* gamma-lithium phosphate, (001) in-plane biaxial strain of -2%: PBEsol (remark: doubtful) direction-averaged hole mass mh (harmonic mean) 3.328 m₀
* magnesium titanium tin oxide (Mg₂TiSn₃O₁₀) (space group #8), (001) in-plane biaxial strain of +2.25%: LDA theoretical min. direct gap 2.505 eV
* barium calcium chloride (Ba₂CaCl₆) (space group #139): PBE average volume per atom 31 Å^3/atom
* cuprite (copper(I) oxide), -1.5% axial strain in the [111] direction: HSEsol theoretical min. direct gap 2.035 eV; vs measured: unstrained Cu2O (Pn-3m): band gap 2.1 eV (direct)
* Ta2VCN2 (space group Amm2): PET-OMat-S (machine-learned potential) arithmetic mean of the Voigt and Reuss shear moduli 159.1 GPa, VRH-averaged elastic modulus E 401.0 GPa
* SbSe₂ (space group #15): PBEsol theoretical min. direct gap 0.206 eV
* SnSi₂Ge₃ (space group #9): PBE formation enthalpy 0.0 eV atom⁻¹
* hafnium niobium nitride (HfNbN₂) (space group #187): PET-OMat-S (machine-learned potential) average volume per atom 11 Å^3/atom
* mercury zinc sulfide (Hg₂ZnS₃) (space group #156): Stillinger-Weber (force field) frequency of the lowest Γ-point optical mode (negative values denote imaginary frequencies) 47.77 cm-1
* tetragonal germania, pressure: 6 GPa: vdW-DF-cx (remark: without LO-TO splitting) top zone-centre optical mode 835 cm-1; vs measured: GeO2 (rutile, P42/mnm) at ambient pressure: highest zone-centre phonon 870 cm⁻¹ (single crystal, nonpolarized backscattering Raman)
* niobium pentachloride (space group #14): HSE06 theoretical min. direct gap 3.319 eV; vs measured: NbCl5 (C2/m): band gap 2.7 eV
* Pd2SiGe (space group P21), -3% uniaxial strain along [010]: PBE electronic density of states near the Fermi level (within about 0.2 eV) 0.295 states/eV per atom, strain-induced change in total energy 6.036 meV atom⁻¹, uniaxial stress (+ tensile, − compressive) -4.267 GPa